First-principles data

| formula | space group | system | functional | result | lab value |
|---|---|---|---|---|---|
| KIn3Br4 | No. 221 | - | r²SCAN+rVV10 | net magnetic moment μ 0.00 μB/atom | - |
| Tl2S | Fd-3m | - | r²SCAN+rVV10 | mean atomic volume 30.1 Å³ per atom | Tl2S (R3): volume = 28.91 Å³/atom (diffraction) |
| Li3P | No. 225 | (110) facet | G₀W₀@r²SCAN, with the vacuum from r²SCAN | quasiparticle ionisation energy (IE) from G_0W_0 4.94 eV; EA (G0W0) 2.23 eV | - |
| CaRu2As2 | No. 139 | - | GGA-PBE | mean atomic volume 18.4 Å³ per atom | - |
| NaZnSb | No. 187 | - | HSE | formation energy from the elements -0.35 eV/atom | - |
| BePdF6 | No. 148 | - | r²SCAN | energy cost of F2 loss 1.76 eV per molecule; first-step weight loss due to F2 release 8.3 % | - |
| tavorite LiMn(PO4)(OH) | - | - | r²SCAN | ρ 3.34 g cm⁻³; decomposition energy (negative if stable) -2 meV atom⁻¹; E_coh 4.92 eV/atom | - |
| SrMgTiO4 | No. 36 | - | r²SCAN | formation energy from the elements -3.15 eV/atom | - |